| formula | space group | method | result | measured |
|---|---|---|---|---|
| tetragonal LaRh$_{2}$Si$_{2}$N | I4/mmm | SevenNet-l3i5 (machine-learned potential) | elastic stiffness coefficient c$_{44}$ 31.58 GPa; Hill-averaged Poisson ratio 0.398; polycrystalline longitudinal elastic wave velocity v$_{l}$ 5.572 km/s; polycrystalline shear wave velocity 2.298 km/s; θ$_{D}$ from the mean sound velocity 305.7 K | - |
| rhombohedral Lu$_{2}$NO | R$\bar{3}$m | MACE-MPA-0 (machine-learned potential) | elastic stiffness coefficient c$_{44}$ 128.9 GPa; Hill-averaged Poisson ratio 0.221; polycrystalline longitudinal elastic wave velocity v$_{l}$ 5.186 km/s; polycrystalline shear wave velocity 3.103 km/s; θ$_{D}$ from the mean sound velocity 434.9 K | - |
| tetragonal Nb$_{2}$V$_{2}$GeSi | P4mm | MACE-MPA-0 (machine-learned potential) | elastic stiffness coefficient c$_{44}$ 77.74 GPa; Hill-averaged Poisson ratio 0.313 | - |
| trigonal Eu$_{3}$Bi$_{2}$ | P$\bar{3}$m1 | DFT-HSE06 | elastic stiffness coefficient c$_{44}$ 19.59 GPa; largest atomic spin magnetic moment 7.024 Bohr magnetons; Hill-averaged Poisson ratio 0.292; polycrystalline longitudinal elastic wave velocity v$_{l}$ 2.537 km/s; polycrystalline shear wave velocity 1.375 km/s; θ$_{D}$ from the mean sound velocity 134.2 K | - |
| tetragonal SrCuGa | P4/nmm | MACE-MPA-0 (machine-learned potential) | elastic stiffness coefficient c$_{44}$ 7.35 GPa; Hill-averaged Poisson ratio 0.236; polycrystalline longitudinal elastic wave velocity v$_{l}$ 2.637 km/s; polycrystalline shear wave velocity 1.551 km/s; θ$_{D}$ from the mean sound velocity 176.0 K | - |
| Ca2PtAu3 | R-3m | PET-OMat-S (machine-learned potential) | elastic stiffness coefficient c$_{44}$ 36.68 GPa; Hill-averaged Poisson ratio 0.373; polycrystalline longitudinal elastic wave velocity v$_{l}$ 3.313 km/s; polycrystalline shear wave velocity 1.491 km/s; θ$_{D}$ from the mean sound velocity 181.8 K | - |
| cubic MgZrIrIn | F$\bar{4}$3m | DFT-PBEsol | elastic stiffness coefficient c$_{44}$ 97.48 GPa; Hill-averaged Poisson ratio 0.335 | - |
| trigonal Ca$_{2}$MgTe$_{3}$ | P$\bar{3}$m1 | PET-OMAD-S (machine-learned potential) | elastic stiffness coefficient c$_{44}$ 31.86 GPa; Hill-averaged Poisson ratio 0.239; polycrystalline longitudinal elastic wave velocity v$_{l}$ 4.130 km/s; polycrystalline shear wave velocity 2.418 km/s; θ$_{D}$ from the mean sound velocity 259.2 K | - |
| ZrCo2P2 | P-3m1 | MACE-MPA-0 (machine-learned potential) | elastic stiffness coefficient c$_{44}$ 97.51 GPa; Hill-averaged Poisson ratio 0.289; polycrystalline longitudinal elastic wave velocity v$_{l}$ 6.266 km/s; polycrystalline shear wave velocity 3.412 km/s; θ$_{D}$ from the mean sound velocity 469.0 K | - |
| tetragonal Zr$_{3}$Sc$_{2}$Zn | P4/mmm | PET-OMAD-S (machine-learned potential) | elastic stiffness coefficient c$_{44}$ 46.75 GPa; Hill-averaged Poisson ratio 0.308; polycrystalline longitudinal elastic wave velocity v$_{l}$ 4.532 km/s; polycrystalline shear wave velocity 2.386 km/s; θ$_{D}$ from the mean sound velocity 287.8 K | - |
| hexagonal BaCaO2 | P6_3/mmc | MACE-MPA-0+D3(BJ) (machine-learned potential) | elastic stiffness coefficient c$_{44}$ 48.83 GPa; Hill-averaged Poisson ratio 0.261; polycrystalline longitudinal elastic wave velocity v$_{l}$ 5.459 km/s; polycrystalline shear wave velocity 3.105 km/s; θ$_{D}$ from the mean sound velocity 398.4 K | - |
| YIn4N5 | I-4m2 | PET-MAD-S 1.6 (machine-learned potential) | elastic stiffness coefficient c$_{44}$ 65.76 GPa; Hill-averaged Poisson ratio 0.341; polycrystalline longitudinal elastic wave velocity v$_{l}$ 5.495 km/s; polycrystalline shear wave velocity 2.702 km/s; θ$_{D}$ from the mean sound velocity 357.4 K | - |
| trigonal Hg$_{5}$MgS$_{4}$Te$_{2}$ | P3m1 | DFT-r2SCAN | elastic stiffness coefficient c$_{44}$ 11.67 GPa; Hill-averaged Poisson ratio 0.371; polycrystalline longitudinal elastic wave velocity v$_{l}$ 3.154 km/s; polycrystalline shear wave velocity 1.428 km/s; θ$_{D}$ from the mean sound velocity 157.1 K | - |
| alpha-CuInSe$_{2}$ | - | DFT-PBEsol | elastic stiffness coefficient c$_{44}$ 31.97 GPa; Hill-averaged Poisson ratio 0.340; polycrystalline longitudinal elastic wave velocity v$_{l}$ 4.008 km/s; polycrystalline shear wave velocity 1.972 km/s; θ$_{D}$ from the mean sound velocity 228.1 K | Poisson's ratio 0.35 (polycrystal, 295 K, from pulse-echo speeds of sound), longitudinal speed of sound 3.77 km/s (diamond-like, literature experiment), transverse speed of sound 2.1 km/s (diamond-like, literature experiment), Debye temperature 221.9 K (chalcopyrite) |
| hexagonal TiPdIn | P6$_{3}$/mmc | MACE-MPA-0 (machine-learned potential) | elastic stiffness coefficient c$_{44}$ 20.54 GPa; Hill-averaged Poisson ratio 0.368; polycrystalline longitudinal elastic wave velocity v$_{l}$ 4.239 km/s; polycrystalline shear wave velocity 1.939 km/s; θ$_{D}$ from the mean sound velocity 250.4 K | - |
| tetragonal Cu$_{2}$MgGeSe$_{4}$ | I$\bar{4}$ | DFT-PBEsol | elastic stiffness coefficient c$_{44}$ 31.76 GPa; Hill-averaged Poisson ratio 0.336; polycrystalline longitudinal elastic wave velocity v$_{l}$ 4.349 km/s; polycrystalline shear wave velocity 2.160 km/s; θ$_{D}$ from the mean sound velocity 256.5 K | - |
| TeP2O6F2 | P-3 | SevenNet-0+D3(BJ) (machine-learned potential) | elastic stiffness coefficient c$_{44}$ 7.47 GPa; Hill-averaged Poisson ratio 0.238 | - |
| trigonal Cd$_{2}$Hg$_{2}$SSe$_{3}$ | P3m1 | MACE-MPA-0 (machine-learned potential) | elastic stiffness coefficient c$_{44}$ 11.08 GPa; Hill-averaged Poisson ratio 0.359; polycrystalline longitudinal elastic wave velocity v$_{l}$ 3.027 km/s; polycrystalline shear wave velocity 1.419 km/s; θ$_{D}$ from the mean sound velocity 153.6 K | - |
| rhombohedral Al$_{4}$NAs$_{2}$P | R3m | DFT-PBEsol | elastic stiffness coefficient c$_{44}$ 35.44 GPa; Hill-averaged Poisson ratio 0.338; empirically estimated Vickers hardness 4.783 GPa; polycrystalline longitudinal elastic wave velocity v$_{l}$ 6.235 km/s; polycrystalline shear wave velocity 3.084 km/s; θ$_{D}$ from the mean sound velocity 387.1 K | - |
| tetragonal Rb$_{2}$CdF$_{2}$Br$_{2}$ | I4/mmm | SevenNet-0 (machine-learned potential) | elastic stiffness coefficient c$_{44}$ 2.48 GPa; Hill-averaged Poisson ratio 0.320; polycrystalline longitudinal elastic wave velocity v$_{l}$ 2.501 km/s; polycrystalline shear wave velocity 1.286 km/s; θ$_{D}$ from the mean sound velocity 142.4 K | - |
| tetragonal BaCdCu$_{2}$Zn | I$\bar{4}$m2 | SevenNet-l3i5 (machine-learned potential) | elastic stiffness coefficient c$_{44}$ 22.15 GPa; Hill-averaged Poisson ratio 0.366; polycrystalline longitudinal elastic wave velocity v$_{l}$ 3.089 km/s; polycrystalline shear wave velocity 1.421 km/s; θ$_{D}$ from the mean sound velocity 169.2 K | - |
| tetragonal In$_{5}$P$_{4}$Sb | I$\bar{4}$ | PET-OMat-S (machine-learned potential) | elastic stiffness coefficient c$_{44}$ 37.20 GPa; Hill-averaged Poisson ratio 0.269; empirically estimated Vickers hardness 4.270 GPa; polycrystalline longitudinal elastic wave velocity v$_{l}$ 4.304 km/s; polycrystalline shear wave velocity 2.421 km/s; θ$_{D}$ from the mean sound velocity 263.4 K | - |
| hexagonal BaCuSb | P$\bar{6}$m2 | DFT-PBEsol | elastic stiffness coefficient c$_{44}$ 27.63 GPa; Hill-averaged Poisson ratio 0.246; polycrystalline longitudinal elastic wave velocity v$_{l}$ 3.795 km/s; polycrystalline shear wave velocity 2.204 km/s; θ$_{D}$ from the mean sound velocity 239.7 K | - |
| tetragonal Rh$_{3}$Al$_{5}$ | P4mm | PET-OMat-S (machine-learned potential) | elastic stiffness coefficient c$_{44}$ 18.86 GPa; Hill-averaged Poisson ratio 0.357; polycrystalline longitudinal elastic wave velocity v$_{l}$ 5.265 km/s; polycrystalline shear wave velocity 2.486 km/s; θ$_{D}$ from the mean sound velocity 338.2 K | - |
| trigonal Hg$_{4}$SSe$_{2}$Te | P3m1 | DFT-PBEsol | elastic stiffness coefficient c$_{44}$ 11.39 GPa; Hill-averaged Poisson ratio 0.375; polycrystalline longitudinal elastic wave velocity v$_{l}$ 2.911 km/s; polycrystalline shear wave velocity 1.303 km/s; θ$_{D}$ from the mean sound velocity 141.9 K | - |
| Ba2ZrTiN4 | P4mm | MACE-MPA-0 (machine-learned potential) | elastic stiffness coefficient c$_{44}$ 32.94 GPa; Hill-averaged Poisson ratio 0.326; polycrystalline longitudinal elastic wave velocity v$_{l}$ 5.191 km/s; polycrystalline shear wave velocity 2.637 km/s; θ$_{D}$ from the mean sound velocity 338.2 K | - |
| BaSb | P-6m2 | DFT-PBEsol | elastic stiffness coefficient c$_{44}$ 17.96 GPa; Hill-averaged Poisson ratio 0.286; polycrystalline longitudinal elastic wave velocity v$_{l}$ 3.136 km/s; polycrystalline shear wave velocity 1.718 km/s; θ$_{D}$ from the mean sound velocity 164.7 K | - |
| tetragonal NiAu$_{2}$Zn | P4/mmm | PET-OMAD-S (machine-learned potential) | elastic stiffness coefficient c$_{44}$ 71.42 GPa; Hill-averaged Poisson ratio 0.358; polycrystalline longitudinal elastic wave velocity v$_{l}$ 3.878 km/s; polycrystalline shear wave velocity 1.823 km/s; θ$_{D}$ from the mean sound velocity 251.7 K | - |
| NiCu3Al2 | P-3m1 | EAM (force field) | elastic stiffness coefficient c$_{44}$ 22.76 GPa; Hill-averaged Poisson ratio 0.362; polycrystalline longitudinal elastic wave velocity v$_{l}$ 4.237 km/s; polycrystalline shear wave velocity 1.972 km/s; θ$_{D}$ from the mean sound velocity 278.7 K | - |
| tetragonal TiIrAg$_{2}$ | P4/mmm | PET-OMat-S (machine-learned potential) | elastic stiffness coefficient c$_{44}$ 54.55 GPa; Hill-averaged Poisson ratio 0.349 | - |
| tetragonal HfGeO$_{4}$ | I4$_{1}$/amd | SevenNet-l3i5 (machine-learned potential) | elastic stiffness coefficient c$_{44}$ 83.86 GPa; highest Γ-point phonon frequency of the simulation cell 866.7 cm^-1; Hill-averaged Poisson ratio 0.311; polycrystalline longitudinal elastic wave velocity v$_{l}$ 6.587 km/s; polycrystalline shear wave velocity 3.450 km/s; θ$_{D}$ from the mean sound velocity 504.3 K | - |
| quaternary Heusler MnCoNiAl | - | DFT-HSE06 | elastic stiffness coefficient c$_{44}$ 126.2 GPa; largest atomic spin magnetic moment 3.796 Bohr magnetons; Hill-averaged Poisson ratio 0.213; polycrystalline longitudinal elastic wave velocity v$_{l}$ 6.203 km/s; polycrystalline shear wave velocity 3.747 km/s; θ$_{D}$ from the mean sound velocity 536.9 K | - |